Simulation summary

1. α-CoSO4: PET-OMat-S (machine-learned potential) (remark: without LO-TO splitting) maximum zone-center phonon frequency (no LO-TO splitting) 1152 cm-1
2. Ga1 N1, -0.75% biaxial strain parallel to (0001): Tersoff (force field) (remark: without LO-TO splitting) maximum zone-center phonon frequency (no LO-TO splitting) 801 cm-1 [expt.: unstrained Ga1 N1 (P63mc): highest zone-centre phonon = 692 cm⁻¹ (300 K, inelastic x-ray scattering)]